[r2SCAN+rVV10] K₄TlLa₃S₈ (#166): electron DOS effective mass = 0.31 m₀, effective conduction band density of states (300 K) = 4.3e+18 per cm³, ΔE to next CB = 2.29 eV, hole effective mass = 2.3 m₀, effective hole mass for density of states calculations = 3.8 m₀, valence-band effective DOS at 300 K = 1.9e+20 per cm³
[r2SCAN+rVV10 shifted to the HSE06 gap] C₁₃H₁₁N₃O₂Os (#2): RI (long-wavelength limit) = 1.96, ion-clamped dielectric constant = 3.84, n at 589 nm = 2.05, double refraction at long wavelengths = 0.423, birefringence at 589 nm = 0.514, Abbe value = 12
[DFT (r2SCAN)] LiCuPa₂S₅ (#36): sulfur 3p band centre (filled states only, valence band top at zero) = -3.70 eV
[DFT (r2SCAN)] Ta₄C₂PS (#187): elastic tensor component C11 = 365 GPa, elastic tensor component C12 = 118 GPa, elastic tensor component C13 = 179 GPa, elastic tensor component C33 = 389 GPa, elastic tensor component C44 = 139 GPa
[DFT (r2SCAN)] RbKHgO₂ (#107): in-plane (ab) hole effective mass = 2.8 m₀, m*h,∥c = 13 m₀
[r2SCAN shifted to the HSE06 gap] Ca₃TcO₆ (#148): RI (long-wavelength limit) = 2.34, ion-clamped dielectric constant = 5.50, n at 589 nm = 0.97, double refraction at long wavelengths = 0.136, birefringence at 589 nm = 1.052, energy at which direct absorption first reaches 1 per micrometre = 1.61 eV
[hybrid DFT (HSE06)] EuGa2Te4 (Cccm): calculated direct band gap = 0.82 eV; vs experiment: EuGa2Te4 (Imma): band gap 1.1 eV (powder, 295 K, diffuse reflectance)
[DFT (r2SCAN)] LaMg3Ge2 (C2/m): Re(ε) at 633 nm = 5.3, imaginary relative permittivity (2nk) at 633 nm = 20
[DFT (r2SCAN)] BaRh₂InGa (#129): free-carrier plasma energy without interband screening = 3.07 eV, smallest eigenvalue of the unscreened plasma frequency tensor = 2.20 eV, lowest bulk plasmon energy = 11.12 eV, plasmonic quality factor −ε1/ε2 at 633 nm = 0.28, opaque-surface solar absorptance α_sol = 40 %, T_lum (film thickness 10 nm) = 28 %
[DFT (r2SCAN)] WMnRuGa (#216): reflection dip wavelength λ_dip = 460 nm, reflectivity at the bottom of the spectral dip = 59 %
[DFT (r2SCAN)] NdPS (#62): me*[010] = 0.29 m₀, electron effective mass along the a axis = 0.31 m₀, electron effective mass along the c axis = 0.40 m₀
[DFT (r2SCAN)] C14 Laves phase TmRu₂: free-carrier plasma energy without interband screening = 4.01 eV, smallest eigenvalue of the unscreened plasma frequency tensor = 3.75 eV, plasmonic quality factor −ε1/ε2 at 633 nm = 0.20, opaque-surface solar absorptance α_sol = 35 %, T_lum (film thickness 10 nm) = 14 %, average imaginary part of the interband relative permittivity (800–2500 nm) = 53
[DFT (r2SCAN)] BaPr₂In₂O₇ (#136): electron DOS effective mass = 0.38 m₀, effective conduction band density of states (300 K) = 5.9e+18 per cm³, ΔE to next CB = 0.18 eV, hole effective mass = 0.99 m₀, effective hole mass for density of states calculations = 2.6 m₀, valence-band effective DOS at 300 K = 1e+20 per cm³
[r2SCAN+rVV10] C15H14Br2O4 (P-1): electron DOS effective mass = 11 m₀, effective conduction band density of states (300 K) = 8.6e+20 per cm³, ΔE to next CB = 0.20 eV, hole effective mass = 18 m₀, effective hole mass for density of states calculations = 11 m₀, valence-band effective DOS at 300 K = 9.2e+20 per cm³
[DFT (r2SCAN)] YAu₆Zn₆ (#71): smallest zinc–zinc separation d_min = 2.60 Å, minimum Au–Zn interatomic distance = 2.68 Å, minimum Y–Au interatomic distance = 3.00 Å
[r2SCAN+U] Sr₃Mn₂WO₉ (#164): mean atoms-in-molecules (AIM) basin volume for Sr = 15.8 Å3, mean atoms-in-molecules (AIM) basin volume for Mn = 7.5 Å3, mean atoms-in-molecules (AIM) basin volume for W = 8.2 Å3, mean atoms-in-molecules (AIM) basin volume for O = 12.6 Å3